DFT results

In experiments on BaZrO3 (Pm-3m), the volume is 14.73 Å³/atom (diffraction). At the r2SCAN level, hexagonal barium zirconate (P6_3/mmc) shows an atomic volume of 15.5 A^3/atom.
At the r2SCAN level, V3Ni9Cu4 (P21/m) shows an atomic volume of 11.0 A^3/atom.
At the r2SCAN level, Sr7HgTe7 (P4/nmm) shows an atomic volume of 37.1 A^3/atom.
According to r2SCAN, Cd6HfO8 (Fm-3m) has an atomic volume of 13.8 A^3/atom.
At the r2SCAN level, rhombohedral ScZr2Ni2 (R-3) shows an atomic volume of 18.0 A^3/atom.
According to r2SCAN, rhombohedral CoGa3(BO3)4 (R32) has an atomic volume of 8.4 A^3/atom.
As measured, BaMgF4 (Cmc21) has a volume of 14.47 Å³/atom (150 K, diffraction). According to r2SCAN+rVV10, orthorhombic barium magnesium fluoride (Cmc2_1) has an atomic volume of 14.2 A^3/atom.
According to r2SCAN, rhombohedral Sc3V13C14 (R32) has an atomic volume of 10.1 A^3/atom.
At the r2SCAN level, monoclinic MgSi2O5 (C2/c) shows an atomic volume of 11.2 A^3/atom.
At the r2SCAN+rVV10 level, orthorhombic KYGeO4 (Pnma) shows an atomic volume of 15.1 A^3/atom.
According to r2SCAN, AlNp6O12 (R-3) has an atomic volume of 14.1 A^3/atom.
In experiments on ZnV2O6 (C2), the volume is 11.07 Å³/atom (diffraction). According to r2SCAN+U, brannerite-type ZnV2O6 (C2/m) has an atomic volume of 11.1 A^3/atom.
At the HSE06 level, NiSnO3 (Ibca) shows an atomic volume of 11.3 A^3/atom.
At the r2SCAN level, monoclinic VAl4 (P2_1/m) shows an atomic volume of 14.8 A^3/atom.
According to r2SCAN+rVV10, trigonal InClF2 (P3_221) has an atomic volume of 17.0 A^3/atom.
According to PBEsol, IrSi2 (Fm-3m) has an atomic volume of 15.2 A^3/atom.
At the r2SCANh level, KSr2YTe4 (Cmmm) shows an atomic volume of 36.7 A^3/atom.
At the r2SCAN level, HfTiSb (I4/mmm) shows an atomic volume of 20.1 A^3/atom.
According to HSE06+D3, tetragonal ordered InSb0.5P0.5 (I-42d) has an atomic volume of 28.7 A^3/atom.
At the r2SCAN level, tetragonal Ca3Os4Si4 (I4/mmm) shows an atomic volume of 18.8 A^3/atom.
According to r2SCAN, Li7MgGa3Al4O15 (C2/m) has an atomic volume of 8.4 A^3/atom.
At the r2SCAN+rVV10 level, LaInAs (P4/nmm) shows an atomic volume of 28.2 A^3/atom.
At the HSE06 level, monoclinic Zn3W2TeO12 (P2/c) shows an atomic volume of 11.1 A^3/atom.
At the r2SCAN+rVV10 level, monoclinic Ta6C2NCl6 (C2/m) shows an atomic volume of 15.5 A^3/atom.
At the PBE0 level, tetragonal MgTiTeO6 (P4_2nm) shows an atomic volume of 10.7 A^3/atom.
At the r2SCAN level, cubic Sr3SnSe4 (I-43m) shows an atomic volume of 30.2 A^3/atom.
According to r2SCAN+rVV10, trigonal Cd2Ni(BF4)2F6 (P-3) has an atomic volume of 11.9 A^3/atom.
According to HSE06, Y2GeO5 (C2/c) has an atomic volume of 14.9 A^3/atom.
At the r2SCAN level, rhombohedral Y(BF4)3 (R3c) shows an atomic volume of 13.5 A^3/atom.
At the r2SCAN+U level, tetragonal Ba5Y8Mn4O21 (I4/m) shows an atomic volume of 14.6 A^3/atom.
According to r2SCAN+U, orthorhombic MoO(OH) (Pnma) has an atomic volume of 9.8 A^3/atom.
According to r2SCAN, orthorhombic Co2IrB (Pnma) has an atomic volume of 10.3 A^3/atom.